First-principles data

Within GGA-PBEsol, BaSeO3 (P21/m, #11) (remark: without LO-TO splitting) is found to have a maximum zone-center phonon frequency (no LO-TO splitting) of 781 cm-1.
Within EAM (force field), TaPd (P4/nmm, #129) (+1.5% biaxial strain parallel to (001)) (remark: without LO-TO splitting) is found to have a maximum zone-center phonon frequency (no LO-TO splitting) of 160 cm-1.
NaFeO3 (R-3c, #167) was studied in HSE (remark: not the ground state; without LO-TO splitting), where its maximum zone-center phonon frequency (no LO-TO splitting) equals 528 cm-1.
Within HSE, TaB (Cmcm) (+0.8% biaxial strain in the (001) plane) (remark: without LO-TO splitting) is found to have a maximum zone-center phonon frequency (no LO-TO splitting) of 620 cm-1.
Within GGA-PBEsol, Y2AlSi2 (Immm, #71) (-0.5% biaxial strain parallel to (001)) (remark: without LO-TO splitting) is found to have a maximum zone-center phonon frequency (no LO-TO splitting) of 381 cm-1.
Within GGA-PBEsol, InZn2Sn (Fm-3m) (remark: without LO-TO splitting) is found to have a maximum zone-center phonon frequency (no LO-TO splitting) of 100 cm-1.
In the lab, GeO2 (rutile-type, P42/mnm) shows a highest zone-centre phonon of 873 cm⁻¹ (300 K, micro-Raman spectroscopy). GeO2 (Pna21, #33) was studied in GGA-PBEsol (remark: without LO-TO splitting), where its maximum zone-center phonon frequency (no LO-TO splitting) equals 911 cm-1.
Within rVV10, 1T-TaSe2 (uniaxial strain ε = +1% along [1-100]) (remark: without LO-TO splitting) is found to have a maximum zone-center phonon frequency (no LO-TO splitting) of 249 cm-1.